Simulation summary

Q: What does DFT-PBEsol give for hexagonal N2TaW (11-20) in P-6m2, hexagonal (4.3 Å thick film)?
A: The DOS near EF (about ±0.2 eV) is 0.945 states/eV per atom.

Q: What does r2SCAN+D3(BJ) give for monoclinic Se in C2, monoclinic?
A: The volume per atom is 27 Å³/atom.
As measured, Se (P21/c) has a volume of 29.25 Å³/atom (150 K, diffraction).

Q: What does DFT-PBEsol give for tetragonal GaZr2 (100) in I4/mcm, tetragonal (6.6 Å thick film)?
A: The mean NN distance is 2.725 Å, the extent of the slab's atomic coordinates along the surface normal is 4.602 Å and the minimum atomic pair distance r_min is 2.694 Å.

Task: estimate the DFT-PBEsol result for hexagonal BrSbSn2 (11-20) in P-6m2, hexagonal (6.4 Å thick film).
Answer: surface energy γ 0.4 J m-2

Q: What does DFT-PBE give for a neutral vacancy on the Al sublattice (14-fold site) in tetragonal Al8Fe4Y in I4/mmm, tetragonal (26-atom simulation cell)?
A: The DOS near EF (about ±0.4 eV) is 0.637 states/eV per atom, the electron spin polarization in an energy window around EF is -32.30 %, the total magnetic moment per cell is 10.98 Bohr magnetons and the maximum local spin moment is 1.578 Bohr magnetons.

Q: What does HSE06@PBE give for zinc-blende InP (110) (8.3 Å thick film)?
A: The electron affinity (EA) is 3.6 eV.
Experiment gives the (110) surface of InP (F-43m) an electron affinity of 4.38 eV (single crystal, (110) face, photoelectric threshold minus gap).

Task: estimate the MACE-MPA-0 (machine-learned potential) result for rhombohedral Ag4Bi2Ca (10-10) in R-3m, rhombohedral (5.6 Å thick film).
Answer: surface energy γ 0.5 J m-2

Task: estimate the vdW-DF-C09 result for a Co substitutional on Si (site 1 of 3) in monoclinic Ge2SiSn in Pm, monoclinic (on 1 of 6 sublattice sites).
Answer: DOS near EF (about ±0.4 eV) 0.254 states/eV per atom

Task: estimate the DFT-PBE result for a thin (110)-oriented layer of AsIn (thickness ~13 Å, Sb replacing the outermost As atoms).
Answer: E_vac − E_VBM 4.5 eV

Q: What does rev-vdW-DF2 give for a two-dimensional (2D) nanosheet of trigonal SSeZr in P3m1, trigonal (number of layers: 2) (remark: doubtful)?
A: The electron affinity (EA) is 5.4 eV.

Q: What does r2SCAN+rVV10 give for orthorhombic AsGa3N2 (110) in Cmc2_1, orthorhombic (10.3 Å thick film) (remark: doubtful: it includes the strain energy of another functional's geometry)?
A: The surface energy γ is 1.1 J m-2.

Task: estimate the r2SCAN+rVV10 result for a Mn substitutional on Cr in orthorhombic AlCl2CrO2 in Pmm2, orthorhombic (on 1 of 4 sublattice sites).
Answer: total magnetic moment per cell 13 Bohr magnetons and maximum local spin moment 3.828 Bohr magnetons